When pyrite-type copper diselenide is calculated with HSE06, the calculated band gap is 0.00 eV. Experimentally, it has a band gap of 0 eV (a metal, no gap).
We ran r2SCAN+rVV10 on tetragonal Cs₂KScBr₆ in I4/m, no. 87 and found that its calculated band gap is 3.76 eV.
We ran HSE06 on rhombohedral PSI₃ in R3m, no. 160 and found that its calculated band gap is 2.26 eV.
We ran HSE06 on cubic CsSbXeCl₆ in F4̄3m, no. 216 and found that its calculated band gap is 3.34 eV.
We ran an optimally tuned hybrid with spin-orbit coupling on tetragonal magnesium gallium sulfide (MgGa₂S₄) in I4̄, no. 82 and found that its calculated band gap is 4.67 eV.
We ran r2SCAN+rVV10 on rhombohedral AuScSe₂ in R3̄m, no. 166 and found that its calculated band gap is 0.85 eV.
When tetragonal RbAuI₃ in I4/mmm, no. 139 is calculated with HSE06, the calculated band gap is 0.66 eV. In the lab, RbAuI3 (distorted double perovskite, monoclinic, C2/m) shows a band gap of 1.11 eV (powder absorption spectroscopy).
When tetragonal Ba₅O₂S₃ in I4/mmm, no. 139 is calculated with HSE06, the calculated band gap is 1.11 eV.
When cubic copper monobromide (CuBr) in P4̄3n, no. 218 is calculated with HSE06, the calculated band gap is 1.90 eV. Measurements on CuBr (cubic, F-43m) find a band gap of 2.94 eV (293 K).
We ran HSE06 on chalcopyrite-type LiPN₂ and found that its calculated band gap is 5.14 eV.
We ran HSE06 on orthorhombic CsCu₂ICl₂ in Cmcm, no. 63 and found that its calculated band gap is 3.51 eV.
When orthorhombic Cs₂AgTaS₄ in Fddd, no. 70 is calculated with HSEsol, the calculated band gap is 3.47 eV.
We ran HSE06 on rhombohedral Li₅MgSnBi in R3m, no. 160 and found that its calculated band gap is 0.22 eV.
We ran r2SCANh on SrCaAs in I4/mmm and found that its calculated band gap is 0.50 eV.
When cobalt triantimonide skutterudite is calculated with HSE06, the calculated band gap is 0.79 eV. Experiment gives it a band gap of 0.04 eV (from Shubnikov-de Haas data, p-type).
When BeCN2 in R3m is calculated with DD-r2SCANH, the calculated band gap is 5.50 eV.
When orthorhombic LiSrP in Pnma, no. 62 is calculated with HSE06, the calculated band gap is 1.92 eV.
We ran optB86b-vdW on orthorhombic SnBrCl in Amm2, no. 38 and found that its calculated band gap is 2.29 eV.
When triclinic Cs₂Pa(O₂)F₅ in P1, no. 1 is calculated with r2SCAN+rVV10, the calculated band gap is 2.66 eV.
We ran r2SCAN on trigonal Mn₃Fe₂Se₆ in P3̄m1, no. 164 and found that its calculated band gap is 0.18 eV.
When hexagonal Ac₃HfAs₅ in P6̄2m, no. 189 is calculated with r2SCAN, the calculated band gap is 0.00 eV.
When rhombohedral NaNbN₂ in R3̄m, no. 166 is calculated with GW (G0W0 from r2SCAN), the calculated band gap is 1.79 eV.
When tetragonal Li₂TiGeO₅ in P4/nmm, no. 129 is calculated with HSE06, the calculated band gap is 5.55 eV.
We ran r2SCAN+rVV10 on monoclinic K₃Ag₂AuBi₂ in C2/m, no. 12 and found that its calculated band gap is 1.00 eV.
We ran r2SCAN on Ca4Mn3O9 in Cm and found that its calculated band gap is 1.16 eV.
We ran G0W0 with spin-orbit coupling on hexagonal LuAl₃C₃ in P6₃/mmc, no. 194 and found that its calculated band gap is 0.76 eV.
When orthorhombic Rb₂NiAs₂ in Cmcm, no. 63 is calculated with HSE06, the calculated band gap is 1.55 eV.
When orthorhombic MoPO₄ in Pnma, no. 62 is calculated with r2SCAN+U, the calculated band gap is 3.79 eV.
We ran r2SCAN+rVV10 on trigonal KNiTeO₆ in P312, no. 149 and found that its calculated band gap is 0.00 eV.
We ran HSE06 on cubic NaBa₃AgTe₃ in Pm3̄m, no. 221 and found that its calculated band gap is 1.56 eV.
We ran r2SCAN on tetragonal Mg₂CrPt₃ in P4/mmm, no. 123 and found that its calculated band gap is 0.00 eV.
We ran HSE06 on tetragonal BOBr in P4₁, no. 76 and found that its calculated band gap is 5.63 eV.